Q: What does r²SCAN+rVV10 give for Ta2CrFe (space group Fm-3m)?
A: The atomic volume is 14.2 Å³/atom.

Q: What does r²SCAN+SOC give for intermetallic BaAuSn (space group P63/mmc) (-0.75% equibiaxial strain in (11-20))?
A: The atomic volume is 31.7 Å³/atom.

Q: What does DFT (PBEsol) give for the gallium aluminum phosphide Ga5AlP6 (space group P3m1)?
A: The atomic volume is 20.2 Å³/atom.

Q: What does PBEsol+D3 give for the sodium mercury oxide Na2HgO2 (space group I4/mmm)?
A: The atomic volume is 14.7 Å³/atom.
Experimentally, it has a volume of 15.49 Å³/atom (diffraction).

Q: What does DFT (PBEsol) give for Cu2 La1 Lu1 O2 Se2 (space group P4mm) (+2% equibiaxial strain in (100))?
A: The atomic volume is 16.8 Å³/atom.

Q: What does SCAN give for P1 Te1 Y2 (space group R-3m)?
A: The atomic volume is 25.8 Å³/atom.

Task: estimate the PET-OMat-S (machine-learned potential) result for intermetallic BaMgSn (space group P4/nmm).
Answer: atomic volume 33.7 Å³/atom

Task: estimate the MS-PBEl result for WCo3Al2 (space group P4/mmm) (+0.75% biaxial strain in the (001) plane).
Answer: atomic volume 11.9 Å³/atom

Task: estimate the r²SCAN+rVV10 result for intermetallic ReNi8 (space group I4/mmm).
Answer: atomic volume 10.7 Å³/atom

Task: estimate the PET-OMat-S (machine-learned potential) result for tetragonal AgGaS2.
Answer: atomic volume 22.1 Å³/atom
As measured, it has a volume of 21.15 Å³/atom (diffraction).

Task: estimate the PET-OMAD-S (machine-learned potential) result for alpha-GeTe (space group R3m) (-0.8% biaxial strain in the (10-10) plane).
Answer: atomic volume 25.9 Å³/atom
Experiment gives unstrained GeTe (Fm-3m) a volume of 27.27 Å³/atom (diffraction).

Task: estimate the DFT (r2SCAN) result for In3PAsSb (space group Cm).
Answer: atomic volume 29.7 Å³/atom

Q: What does DFT (PBEsol) give for ordered MgNi2As0.5P1.5 (space group Amm2)?
A: The atomic volume is 13.6 Å³/atom.

Q: What does HSEsol give for ordered Sc2Hf0.5Ti0.5Ir3 (space group C2/m) (+0.5% equibiaxial strain in (100))?
A: The atomic volume is 16.1 Å³/atom.

Task: estimate the DFT (PBEsol) result for intermetallic HfPt5 (space group Cmmm).
Answer: atomic volume 15.6 Å³/atom

Q: What does DFT (r2SCAN) give for the calcium titanium oxide Ca3Ti2O7 (space group I4/mmm)?
A: The atomic volume is 12.0 Å³/atom.